{"compound": "NiPdSn4(101) surface", "space_group": "P4/mmm", "system": "3.7 Å film", "method": "HISS", "computed band gap E_g [eV]": 0.00}
{"compound": "As4O4Se3", "space_group": "Amm2", "method": "DFT-PBEsol", "computed band gap E_g [eV]": 0.00}
{"compound": "Ag3TeS3F", "space_group": "R3m", "method": "DFT-PBEsol", "computed band gap E_g [eV]": 0.95}
{"compound": "Cu3Ge(10-11) surface", "space_group": "P63/mmc", "system": "12.2 Å film", "method": "DFT-r2SCAN", "computed band gap E_g [eV]": 0.00}
{"compound": "As4CdIn2Sn", "space_group": "I-42m", "method": "PBEsol+D3(BJ)", "computed band gap E_g [eV]": 0.00}
{"compound": "Mo2Ti(11-20) surface", "space_group": "P-3m1", "system": "8.8 Å film", "method": "HSE03", "computed band gap E_g [eV]": 0.00}
{"compound": "AuCo2Zr3", "space_group": "P4/mmm", "method": "HSE12s", "computed band gap E_g [eV]": 0.00}
{"compound": "AsP", "space_group": "R-3m", "measured": "AsP (alloy, Cmce): band gap 0.23 eV (FTIR absorption)", "method": "HSE06+D3(BJ)", "computed band gap E_g [eV]": 0.00}
{"compound": "BiO8SbSc2(010) surface", "space_group": "Cmmm", "system": "10.4 Å film", "method": "TM", "computed band gap E_g [eV]": 0.74}
{"compound": "InPt3", "space_group": "I4/mmm", "measured": "InPt3 (Cu3Au type, Pm-3m): band gap 0 eV (a metal, no gap)", "method": "OFR2", "computed band gap E_g [eV]": 0.00}
{"compound": "NY5(11-20) surface", "space_group": "R-3m", "system": "3.5 Å film", "method": "DFT-HSE06", "computed band gap E_g [eV]": 0.00}
{"compound": "CuIrS2(100) surface", "space_group": "C2/m", "system": "5.8 Å film", "method": "HLE16", "remark": "doubtful: the cells may differ in a second way, such as a distortion that only some of them made, so their differences needn't come from the stated change", "computed band gap E_g [eV]": 0.98}